Calculated properties

crystal	symmetry	case	theory	remark	result	experiment
(110)-oriented double perovskite MoZnBa₂O₆ surface	-	8.7 Å film	DFT-r2SCAN	-	electron affinity 3.80 eV	-
SnSb₂S₂Te₂	R3m	free-standing 2D crystal, 1 layer	SevenNet-0 (machine-learned potential)	doubtful: it includes the strain energy of another functional's geometry	enthalpy of formation -0.23 eV per atom	-
La₂O₂Bi₂Se₃S	-	free-standing 2D crystal	DFT-r2SCAN	doubtful	electron affinity 4.27 eV	-
TiSi₃O₈	Immm	-	DFT-r2SCAN	-	average bond length from Si to its 6 closest atoms 1.800 Å	-
tetragonal rutile VO₂	-	under +2.4% of biaxial strain in the (001) plane	LDA (VWN)	-	density of electronic states g(E) within roughly 0.4 eV on either side of the Fermi level 0.652 states/eV per atom; spin polarization around the Fermi energy 48.64 %; highest spin magnetic moment among all atomic sites 0.752 Bohr magnetons	-
diamond-cubic Ge	Fd-3m	-	DFT-r2SCAN	-	mean atomic volume 22.9 Å³/atom	volume = 22.64 Å³/atom (298 K, diffraction)
As₄Se₃S₃	-	free-standing 2D crystal	DFT-r2SCAN	doubtful: it includes the strain energy of another functional's geometry	ΔE_mix vs. isostructural 2D As₂Se₃ and 2D As₂S₃ 1.806 meV atom⁻¹	-
GaInO3	R3	Zn substituting for In (3-fold site), 25% Zn	PBE+U	-	M_tot per cell 1 Bohr magnetons; highest spin magnetic moment among all atomic sites 0.129 Bohr magnetons	-
PbMgSSe	R3m	-	DFT (LDA)	-	electron effective mass m* 0.26 m₀	-
(010)-oriented Al₂PSb surface	Cm	10.4 Å film	DFT-PBE	-	specific surface energy 0.60 J/m^2	-
β-RuP4	P-1	(001) surface, 11.7 Å film	PBE0@PBE	doubtful: the step to a band edge, which was taken from another method's bands, may not hold here	electron affinity 4.17 eV	-
(111)-oriented Pd surface	-	11.2 Å film	DFT-PBEsol	-	mean nearest-neighbor separation 2.733 Å; z_max − z_min of the slab's atomic positions 8.932 Å; shortest interatomic distance d_min 2.730 Å	-